When Ag2 Mn2 O6 Zn1 (R-3) is calculated with HSE06 hybrid DFT, the largest local magnetic moment (spin contribution) is 3.039 Bohr magnetons.
When V3Fe (Pm-3n) (on the lattice of V3Rh) is calculated with DFT (PBEsol), the largest local magnetic moment (spin contribution) is 0.000 Bohr magnetons.
We ran HLE17 on hexagonal Gd2O3 (+3.6% shear deformation between [11-20] and [1-100]) and found that its largest local magnetic moment (spin contribution) is 6.646 Bohr magnetons.
When NiRe2O8 (P-3) (spins up-up-down) is calculated with rev-vdW-DF2, the largest local magnetic moment (spin contribution) is 1.577 Bohr magnetons and the energy measured from the state obtained with initially parallel spins is 0.041 meV per Ni atom.
We ran r2SCAN meta-GGA on Ca2 O6 Ru1 Sc1 (C2/m) (at the lattice parameters of Sr2ScRuO6) and found that its largest local magnetic moment (spin contribution) is 2.079 Bohr magnetons.
We ran HSE06 hybrid DFT on NiVO4 (P2/c) (at 4.5 GPa) and found that its largest local magnetic moment (spin contribution) is 0.916 Bohr magnetons.
When Cr1 H6 Na3 (C2/m) (biaxially strained by -0.5% in the (001) plane) is calculated with DFT-LDA, the largest local magnetic moment (spin contribution) is 2.866 Bohr magnetons.
We ran r2SCAN meta-GGA on hexagonal Dy2O3 and found that its largest local magnetic moment (spin contribution) is 4.833 Bohr magnetons.
When EuPtGe3 (I4mm) is calculated with LDA (VWN), the largest local magnetic moment (spin contribution) is 6.692 Bohr magnetons.
We ran r²SCAN+D3(BJ) on Cs4IrS4 (C2/m) (-1.5% uniaxial strain along [100]) (remark: not the ground state) and found that its largest local magnetic moment (spin contribution) is 1.368 Bohr magnetons, its ΔE vs. the undeformed cell is 0.378 meV atom⁻¹ and its longitudinal stress in uniaxial tension (+) or compression (−) is -0.231 GPa.
When Mg2 Mn1 Se3 (Imm2) (under an applied pressure of 2 GPa) is calculated with HSE06 hybrid DFT, the largest local magnetic moment (spin contribution) is 4.455 Bohr magnetons.
We ran HSE06 hybrid DFT on Na3RuF7 (Cm) and found that its largest local magnetic moment (spin contribution) is 1.388 Bohr magnetons.
When Ag1 O3 Pr1 (R-3c) is calculated with SOGGA (remark: doubtful: the run may have ended in a false, metastable or unconverged electronic or spin state), the largest local magnetic moment (spin contribution) is 0.000 Bohr magnetons.
We ran DFT (PBEsol) on Mn4 Sb3 Sn1 (P-6m2) (parallel magnetic moments) and found that its largest local magnetic moment (spin contribution) is 2.836 Bohr magnetons, its density of states within about 0.4 eV of the Fermi energy is 0.807 states/eV per atom and its DOS spin polarization near EF is -34.17 %.
We ran DD-RSH-CAM on K2BaMnV2O8 (P-3m1) and found that its largest local magnetic moment (spin contribution) is 4.675 Bohr magnetons.
When ZrVI6 (P-31m) is calculated with mTASK, the largest local magnetic moment (spin contribution) is 2.722 Bohr magnetons.
We ran rev-vdW-DF2 on VOBr2 (Immm) (spins alternating (110) planes) and found that its largest local magnetic moment (spin contribution) is 0.928 Bohr magnetons and its energy relative to the solution obtained from ferromagnetic initial spins is -7.21 meV per V atom.
When Cs2Li2RhO4 (Immm) (+3% biaxial strain in the (001) plane, other dimensions held) is calculated with HSE06 hybrid DFT, the largest local magnetic moment (spin contribution) is 0.617 Bohr magnetons.
We ran SCAN on Br6 Ca2 Mn1 (R-3) and found that its largest local magnetic moment (spin contribution) is 4.421 Bohr magnetons.
We ran DFT (PBEsol) on B2 Mn1 O6 Sr1 (R-3) (two-up, one-down spin sequence) and found that its largest local magnetic moment (spin contribution) is 2.715 Bohr magnetons and its relative total energy (ferromagnetic start = 0) is 5.139 meV per Mn atom.
When Ag1 I1 Ni2 O6 (R3) is calculated with HSE06 hybrid DFT (remark: not the ground state), the largest local magnetic moment (spin contribution) is 1.777 Bohr magnetons.
When Ba1 Fe1 O6 Sb1 (P312) (ferromagnetic (10-11) planes stacked antiferromagnetically) is calculated with DFT (PBEsol), the largest local magnetic moment (spin contribution) is 2.244 Bohr magnetons and the total energy with respect to the ferromagnetically initialised solution is -15.50 meV per Fe atom.
Measurements on BiFeO3 (R3c) find an ordered moment of 3.9 μB (for Fe, give or take 0.2, including the spin that spreads onto neighbouring oxygen, at 5 K, by inelastic neutron scattering, on a single crystal). We ran r²SCAN+rVV10 on tetragonal BiFeO3 (+3% strain along the [100] axis, no transverse cell relaxation) and found that its largest local magnetic moment (spin contribution) is 3.948 Bohr magnetons, its ΔE vs. the undeformed cell is 6.995 meV atom⁻¹ and its longitudinal stress in uniaxial tension (+) or compression (−) is 6.021 GPa.
When CsRb2Co3F9 (C2) is calculated with PBE+U, the largest local magnetic moment (spin contribution) is 2.800 Bohr magnetons.
We ran HSE06+D3(BJ) on VS3 (Cmcm) (on the lattice of NbS3) and found that its largest local magnetic moment (spin contribution) is 1.182 Bohr magnetons.
When cubic perovskite SrNiO3 is calculated with r²SCAN+rVV10 (remark: doubtful), the largest local magnetic moment (spin contribution) is 0.892 Bohr magnetons.
We ran HSE06 hybrid DFT on Ce3 Ge2 Pt4 Si2 (Immm) (under an applied pressure of 3 GPa) and found that its largest local magnetic moment (spin contribution) is 0.973 Bohr magnetons.
When Cs2ReF6 (P-3m1) (+1.5% biaxial strain in the (0001) plane) is calculated with HSE06 hybrid DFT, the largest local magnetic moment (spin contribution) is 1.557 Bohr magnetons.
In the lab, unstrained Ni2GeO4 (cubic, Fd-3m) shows an ordered moment of 2.2 μB (for Ni, 4.2 K). When spinel Ni2GeO4 (-3% uniaxial deformation along [110]) is calculated with PBEsol+U, the largest local magnetic moment (spin contribution) is 1.727 Bohr magnetons.
We ran TASK on Cl6 Co1 Ti1 (R-3) (at the lattice parameters of MnTiCl6) and found that its largest local magnetic moment (spin contribution) is 2.665 Bohr magnetons.
When Ca2 Cr1 F10 V1 (P-1) (under an applied pressure of 6 GPa) is calculated with HSE03, the largest local magnetic moment (spin contribution) is 2.857 Bohr magnetons.
When Cr3 Ir13 (Amm2) is calculated with DFT (PBEsol) (remark: doubtful: two programs disagree under PBEsol), the largest local magnetic moment (spin contribution) is 1.042 Bohr magnetons.